Task: estimate the DFT (r2SCAN) result for NiGe$_{2}$ (nickel digermanide) (space group Pnnm).
Answer: crystallographic density D$_{x}$ 7.365 g/cm^3, avg. NN distance r$_{NN}$ 2.389 Å, lattice constant a 5.687 Å, b 5.787 Å, unit-cell parameter c 2.795 Å and Ni–neighbour distance averaged over the 6 closest atoms 2.396 Å

Q: What does HSE06+D3 give for TiZrCl$_{4}$Br$_{4}$ (space group P2) (1 + 1 superlattice)?
A: The crystallographic density D$_{x}$ is 3.259 g/cm^3, the avg. NN distance r$_{NN}$ is 2.408 Å, the lattice constant a is 6.130 Å, the unit-cell parameter c is 6.413 Å, the angle β between the conventional lattice vectors a and c is 104.0 degrees and the Zr–neighbour distance averaged over the 6 closest atoms is 2.538 Å.

Q: What does DFT (r2SCAN) give for AgInTe$_{2}$ (silver indium telluride) (space group Pmn2$_{1}$)?
A: The crystallographic density D$_{x}$ is 5.771 g/cm^3, the avg. NN distance r$_{NN}$ is 2.763 Å, the lattice constant a is 4.632 Å, the b is 9.177 Å, the unit-cell parameter c is 6.469 Å and the Ag–neighbour distance averaged over the 4 closest atoms is 2.790 Å.
As measured, AgInTe2 (chalcopyrite, I-42d) has a density of 6.08 g/cm³.

Q: What does hybrid DFT (HSE06) give for rutile GeO2 (space group P42/mnm)?
A: The crystallographic density D$_{x}$ is 6.247 g/cm^3, the avg. NN distance r$_{NN}$ is 1.873 Å, the lattice constant a is 4.407 Å, the unit-cell parameter c is 2.864 Å and the Ge–neighbour distance averaged over the 6 closest atoms is 1.885 Å.
Measurements on it find a density of 6.2777 g/cm³ (rutile, 298 K, X-ray density) and a = 4.396 Å (298 K, X-ray powder diffraction).

Q: What does DFT (r2SCAN) give for full-Heusler AlCo$_{2}$Fe?
A: The crystallographic density D$_{x}$ is 7.368 g/cm^3, the avg. NN distance r$_{NN}$ is 2.449 Å, the lattice constant a is 5.656 Å and the Al–neighbour distance averaged over the 8 closest atoms is 2.449 Å.
Experiment gives it a = 5.73 Å (Heusler).

Q: What does DFT (PBEsol) give for InCuMg$_{2}$Sr (space group I4mm)?
A: The crystallographic density D$_{x}$ is 4.274 g/cm^3, the avg. NN distance r$_{NN}$ is 2.816 Å, the lattice constant a is 4.464 Å, the unit-cell parameter c is 12.27 Å and the Sr–neighbour distance averaged over the 16 closest atoms is 3.606 Å.

Q: What does r2SCAN+D3(BJ) give for 1T-palladium diselenide?
A: The crystallographic density D$_{x}$ is 7.399 g/cm^3, the avg. NN distance r$_{NN}$ is 2.521 Å, the lattice constant a is 3.747 Å, the unit-cell parameter c is 4.879 Å and the Se–neighbour distance averaged over the 3 closest atoms is 2.521 Å.
Experiment gives PdSe2 (distorted pyrite-type orthorhombic, Pbca) a density of 6.77 g/cm³.

Q: What does DFT (r2SCAN) give for Cu$_{4}$Mg$_{2}$CaSr (space group P4/mmm) (2 + 2 superlattice)?
A: The crystallographic density D$_{x}$ is 4.528 g/cm^3, the avg. NN distance r$_{NN}$ is 2.729 Å, the Ca–neighbour distance averaged over the 14 closest atoms is 3.235 Å and the Sr–neighbour distance averaged over the 14 closest atoms is 3.341 Å.